ordered Sc$_{0.25}$Ga$_{0.5}$Al$_{0.25}$N (space group No. 156), biaxially strained by -4.5% in the (0001) plane by DD-RSH-CAM → calculated direct band gap 4.276 eV
BeZnPbSiAs4 (space group I-4), on the lattice of BeZnGeSiAs4 by MN15-L (remark: doubtful: the gap is so narrow that the bands may be crossed or inverted) → calculated direct band gap 1.044 eV
Be$_{3}$Se$_{4}$Zn (space group No. 215), under an applied pressure of 7.5 GPa by HSE06 → calculated direct band gap 3.376 eV
MgO (space group P63mc), on the lattice of ZnO by HSE06 → calculated direct band gap 5.307 eV; vs experiment: unstrained MgO (Fm-3m): band gap 7.8 eV
ordered GaP$_{0.5}$As$_{0.25}$Sb$_{0.25}$ (space group No. 25), with the lattice vectors of Al$_{4}$P$_{2}$AsSb by HSE06@PBE → calculated direct band gap 1.069 eV
theta-aluminum(III) oxide by HSE06 → calculated direct band gap 6.875 eV; vs experiment: Al2O3 (sapphire, R-3c): band gap 9.0 eV (300 K)
ordered Na$_{0.5}$Cs$_{0.5}$LaTe$_{2}$ (space group No. 10) by B3LYP → calculated direct band gap 2.787 eV, G$_{H}$ 12.11 GPa, Hill-averaged Young's modulus 30.98 GPa, Poisson's ratio (Voigt–Reuss–Hill average) 0.280, longitudinal wave velocity of the polycrystalline aggregate 2.928 km s⁻¹, polycrystalline shear wave velocity 1.620 km s⁻¹
Ba$_{2}$PtSe (space group No. 123) by WC → calculated direct band gap 1.324 eV
LiHfIrGe (space group F-43m), on the lattice of LiHfIrSn by HSE06 → calculated direct band gap 1.390 eV
Ba$_{2}$F$_{2}$S (space group No. 164), with the lattice vectors of Sr$_{2}$SF$_{2}$ by DD-r2SCANH → calculated direct band gap 5.615 eV
BeN$_{2}$Pb (space group No. 122) by HSE06 → calculated direct band gap 1.188 eV
AuKP$_{2}$ (space group No. 8) by PBEsol+D3(BJ) → calculated direct band gap 1.143 eV